Computed values

crystal	space group	case	theory	remark	result	observed
BaRuP	P4/nmm	(001) surface	r2SCAN	-	adsorption energy of H2O by r2SCAN -0.70 eV; adsorption energy of NH3 by r2SCAN -0.54 eV; adsorption energy of H2O less that of NH3 by r2SCAN -0.153 eV	-
AlHf₃N₂(101̄0) slab	P6₃/mmc, #194	-	r2SCAN	-	surface energy 1.8 J/m²	-
Ba3Sr3Sb2N2	R-3m	-	r2SCAN	-	volume 31 Å³ per atom	-
Ho₅BeS₄	I4/m, #87	-	r2SCAN+rVV10	83% if the elements aren't told apart	share of the equilibrium shape on its main form of face 49 %	-
Na₂MgBr₂Cl₂(201) slab	Cmmm, #65	-	r2SCAN+rVV10	-	ionization energy 7.0 eV	-
Ba₄CoO₆	R3̄c, #167	-	r2SCAN+rVV10	-	shear modulus 44 GPa; Young's modulus 113 GPa	-
AgCu₂SbS₄	I4̄2m, #121	-	HSE06	-	calculated least direct gap 0.97 eV; calculated band gap with spin-orbit coupling 0.97 eV; density 4.76 g/cm³; energy above competing phases 3 meV/atom	-
Sr₃Co₂O₆	R3̄c, #167	-	HSE06	-	calculated least direct gap 2.68 eV	-
LiSr12Cu11Sc12Se36	Imm2	-	r2SCAN	-	magnetic moment 0.0 μB per atom	-
Zr₂GeTe	P6₃/mmc, #194	-	PBEsol	-	magnetic moment 0.0 μB per atom	-
ferroelectric lithium tantalate	R3c, #161	-	HSE06	-	calculated least direct gap 5.44 eV; calculated band gap with spin-orbit coupling 5.30 eV; density 7.46 g/cm³; energy above competing phases -38 meV/atom	smallest direct gap 4.9 eV (298 K), band gap 4.71 eV (UV absorption edge), density 7.46 g/cm³ (trigonal (3m), single crystal)
BaCuScS₃	Cmcm, #63	-	r2SCAN+rVV10	-	calculated band gap 1.0 eV	optical gap 2.06 eV (at an unstated temperature, by diffuse reflectance, on a powder)
AlNbCl8	Cmcm	-	an optimally tuned hybrid (PBE-based)	-	tuned share of exact exchange at short range 51.6 %; spread of the Wannier function that it's tuned on 1.31 Å²	-
Sc₆IrO₁₂	R3̄, #148	-	r2SCAN+rVV10	-	density 5.10 g/cm³; energy above competing phases 0 meV/atom; cohesive energy 6.78 eV/atom	-
KLiMgSe₂	I4̄m2, #119	neutral Se-site vacancy	HSE06	-	change of the net moment by a vacancy 0.00 μB	-
Mn3Al2B2	Cmmm	(061) surface	the study of adsorption in BEEF-vdW (on RPBE's structures)	-	spread of the adsorption energy of O over BEEF-vdW's ensemble 0.29 eV; spread of the adsorption energy of OOH over BEEF-vdW's ensemble 0.31 eV; spread of the adsorption energy of O less that of OOH over BEEF-vdW's ensemble 0.34 eV	-